PtC10N2H8Cl2F2 (P-1): theory against experiment

Volume. Calculations give 11.38 Å³/atom with r2SCAN+rVV10, 11.7 Å³/atom with r2SCAN+D3(BJ)-ATM+SOC, 11.62 Å³/atom with rVV10, 11.75 Å³/atom with HSE06+D3(BJ), 11.56 Å³/atom with r2SCAN+D3(BJ) and 11.3 Å³/atom with PET-OMAD-S+D3(BJ) (machine-learned potential). In the lab it is 11.95 Å³/atom (150 K, diffraction).